Simulation summary

Calculations on AlB2P3 in No. 187 with PBEsol+D3(BJ) yield a calculated VBM–CBM gap of 0.0 eV. Calculations on PtSi (platinum silicide) in No. 216 with r²SCAN yield a D(E) averaged from about 0.2 eV below to about 0.2 eV above EF of 0.389 states/eV per atom, an average Fermi velocity of 9.949 10⁵ m/s and a structural energy difference relative to the Pnma form of 265.3 meV/atom. With LDA, we obtain for Zr2S3Se in P3m1 a V/N of 22 Å³ per atom. Calculations on InBN2 in R3m (at 5 GPa) with PBEsol yield a calculated VBM–CBM gap of 0.9 eV. Calculations on GeZrO4 in No. 65 with PBEsol yield a lowest zone-center optical phonon frequency (negative if imaginary) of 122.6 cm^-1, a mean electronic dielectric constant ε∞ of 4.936 and a n∞ (orientational average) of 2.222. With bond-order (force field), we obtain for ordered Cd0.5Zn0.5Te in No. 156 ((0001) in-plane biaxial strain of +0.5%) a lowest zone-center optical phonon frequency (negative if imaginary) of 62.36 cm^-1. Calculations on Co2NiSi6 in No. 139 ((001) in-plane biaxial strain of +2.4%) with PET-OMat-S (machine-learned potential) yield a lowest zone-center optical phonon frequency (negative if imaginary) of 118.2 cm^-1. With PBEsol, we obtain for an ultrathin sheet of Pt3TeSSe4 (uniaxially strained by -0.8% along a shortest lattice vector) an in-plane transverse strain of 0.222 %. Calculations on CdAs2 (cadmium diarsenide) in No. 98 ((001) in-plane biaxial strain of +2%) with PW91 yield a strain energy of 3.474 meV/atom and an average in-plane stress (σxx + σyy)/2 (tensile > 0) of 1.042 GPa. Calculations on TaZr3C4 in No. 187 with PBE (remark: doubtful) yield a D(E) averaged from about 0.2 eV below to about 0.2 eV above EF of 0.239 states/eV per atom. Calculations on ZrN in F-43m with PET-OMat-S (machine-learned potential) yield a V/N of 15 Å³ per atom. In the lab, ZrN (Fm-3m) shows a volume of 11.99 Å³/atom (diffraction). Calculations on InAlBi2 in Amm2 with PBEsol yield a bulk modulus B of 52 GPa. With HSE06@PBE, we obtain for SnSi5C6 in No. 156 ((10-10) in-plane biaxial strain of +1.5%) a calculated Eg (direct) of 3.368 eV. With PBEsol, we obtain for ZnO (zinc oxide) (+1% strain along the [11-20] axis, no transverse cell relaxation) (remark: without LO-TO splitting) a highest optical phonon frequency at Γ of 525 cm^-1. When unstrained ZnO (P63mc) is measured, the highest zone-centre phonon is 551.7 cm⁻¹ (single crystal, 10 K, inelastic neutron scattering). Calculations on K2ZnC2O6 in No. 166 with PBEsol (remark: doubtful) yield a harmonic mean of the directional hole effective masses of 1.670 m0. Calculations on Zr2HfCN2 in No. 156 with r²SCAN yield a D(E) averaged from about 0.4 eV below to about 0.4 eV above EF of 0.273 states/eV per atom.